GaBiYSbO7 (#74) was studied in DFT-r2SCAN, where its atomic volume equals 12.4 Å3/atom.
YLiSi (10-12) (#194) was studied in DFT-PBEsol, where its surface energy per unit area equals 1.23 J/m^2.
Within r2SCAN with the gap of HSE06, with independent particles, alpha-magnesium silver antimonide is found to have an optical constant k of the film at 365 nm of 3.56 and a thin-film refractive index (n) at λ = 365 nm of 3.14.
cinnabar-type mercury selenide (10-12) (#152) was studied in r2SCAN+rVV10, where its surface energy per unit area equals 0.36 J/m^2.
Within r2SCAN+rVV10, Rb4NaEr2SeO3F9 (#160) is found to have an atomic volume of 16.4 Å3/atom.
Within r2SCAN+rVV10, HgAsP3 (P3m1) is found to have a calculated min. direct gap of 0.99 eV.
Ga2Bi5Y2O11 (#39) was studied in DFT-r2SCAN, where its density ρ equals 7.65 g/cm^3, its energy above the lowest-energy combination of other phases equals 117 meV atom⁻¹, its energy of cohesion equals 4.74 eV per atom and its electronic DOS g(E_F) equals 0.15 per eV per atom.
GaHg2CuS4 (#82) was studied in DFT-r2SCAN, where its lattice thermal conductivity along the most conductive direction at 300 K (BTE, r2SCAN) equals 0.93 W m-1 K-1.
B22P3S4 (#166) (gap: G0W0) was studied in MPB, on r2SCAN with the gap of G0W0 from r2SCAN, where its lower wavelength bound of a waveguide's anomalous-dispersion regime equals 492 nm.
Within DFT-r2SCAN, hafnon (hafnium silicate) is found to have a lattice thermal conductivity along the most conductive direction at 300 K (BTE, r2SCAN) of 22.27 W m-1 K-1.
Within BSE on r2SCAN, MgAl(BO3)(CO3) (R3) is found to have a X-ray linear dichroism (XLD) at the boron K edge of 28.50 Mb.
β-NaFeO2-type magnesium silicon nitride was studied in DFT-r2SCAN, where its K_0 equals 186 GPa. In experiments on it, the bulk modulus is 184 GPa (powder).
Gd2CoIrB4 (Pmn21) was studied in DFT-HSE06, where its calculated bandgap energy equals 0.28 eV.
The (10-10) surface of ZrNb5 (P-3m1) was studied in r2SCAN+rVV10, where its surface energy per unit area equals 2.58 J/m^2.
Within r2SCAN+rVV10, Se8S (110) (#5) is found to have a surface energy per unit area of 0.18 J/m^2.
Within DFT-HSE06, Au3ScO6 (P-1) is found to have a calculated min. direct gap of 2.57 eV.